[r²SCAN+rVV10] cubic barium zirconate: volume per atom = 15 Å^3/atom [experiment: volume = 14.73 Å³/atom (diffraction)]
[HSE12s] SrCa2Ga (P4/mmm): volume per atom = 37 Å^3/atom
[GGA-PBEsol] BaMgZrSe4 (#125), (001) in-plane biaxial strain of +0.8%: volume per atom = 31 Å^3/atom
[HSEsol] Fr2Rb2CuAg3Te4 (#8): volume per atom = 35 Å^3/atom
[GGA-PBEsol] Sc3S4 (#139), (100) in-plane biaxial strain of -1.6%: volume per atom = 18 Å^3/atom
[TPSS] SnHfO3 (#11): volume per atom = 15 Å^3/atom
[r2SCAN meta-GGA] CaO2 (Cmcm), +1.5% biaxial strain in the (001) plane: volume per atom = 14 Å^3/atom
[optB88-vdW] ordered Mg0.5Zn0.5O (#129), superlattice with a 2 + 2 repeat: volume per atom = 10 Å^3/atom
[HSE12s] Cd3Ag (Cmmm): volume per atom = 21 Å^3/atom
[SCAN] Pt2CuAl (#225): volume per atom = 13 Å^3/atom
[HSE06 hybrid DFT] CoMoCu (P4/nmm): volume per atom = 13 Å^3/atom
[GGA-PBEsol] TiNb2CN2 (I4/mmm): volume per atom = 10 Å^3/atom
[DFT-LDA] boron subphosphide (#166), under 5 GPa: volume per atom = 8 Å^3/atom
[DFT-LDA] CuSnS3 (R-3), -2.25% uniaxial strain along [0001] (remark: doubtful: it relaxed to a cell whose proportions differ from the given one's by over 8%): volume per atom = 19 Å^3/atom
[PET-OMAD-S (machine-learned potential)] LaAlO3 (P21/m) (remark: doubtful: it relaxed to a cell whose proportions differ from the given one's by over 8%): volume per atom = 15 Å^3/atom [experiment: LaAlO3 (Pm-3m): volume = 11.08 Å³/atom (diffraction)]
[PET-OMat-S (machine-learned potential)] cubic perovskite potassium tantalate, uniaxially strained by +1.5% along [110]: volume per atom = 13 Å^3/atom [experiment: unstrained KTaO3 (Pm-3m): volume = 12.69 Å³/atom (298 K, diffraction)]
[rVV10] InGaO3 (Cmc21): volume per atom = 13 Å^3/atom [experiment: InGaO3 (P63/mmc): volume = 11.42 Å³/atom (diffraction)]
[DFT-LDA] aluminum monoselenide (#194): volume per atom = 23 Å^3/atom
[GGA-PBEsol] SrIrPdGa2 (I-4m2): volume per atom = 19 Å^3/atom
[GGA-PBEsol] antiperovskite Mg3NSb: volume per atom = 16 Å^3/atom
[GGA-PBEsol] InGaAlAs3 (#156), uniaxially strained by -1.5% along [0001]: volume per atom = 24 Å^3/atom
[r2SCAN meta-GGA] HfAlC2 (P4/mmm), +2.4% uniaxial strain along [001]: volume per atom = 12 Å^3/atom
[r2SCAN meta-GGA] yttrium orthovanadate (#63): volume per atom = 15 Å^3/atom [experiment: YVO4 (I41/amd): volume = 13.28 Å³/atom (diffraction)]
[r2SCAN meta-GGA] La2AuO2 (#139): volume per atom = 21 Å^3/atom
[HSE06 hybrid DFT] PbMg4Te2Se3 (Cm): volume per atom = 31 Å^3/atom
[MACE-MPA-0 (machine-learned potential)] Sn2Ge2SSe3 (R3m), +0.75% uniaxial strain along [11-20] (remark: doubtful: it relaxed to a cell whose proportions differ from the given one's by over 8%): volume per atom = 25 Å^3/atom
[r2SCAN meta-GGA] CdHfF6 (#225): volume per atom = 19 Å^3/atom
[MACE-MPA-0 (machine-learned potential)] AlSn3Cu2 (#42), uniaxially strained by -1.2% along [010]: volume per atom = 20 Å^3/atom
[PET-OMat-S (machine-learned potential)] Ga3AsSb2 (#119): volume per atom = 28 Å^3/atom
[GGA-PBEsol] BeGeN2 (I-42d), +2.4% biaxial strain in the (001) plane: volume per atom = 9 Å^3/atom
[r²SCAN+D3(BJ)] N (C2221), at 3 GPa: volume per atom = 15 Å^3/atom
[r2SCAN meta-GGA] Pb4Se2STe (#8): volume per atom = 30 Å^3/atom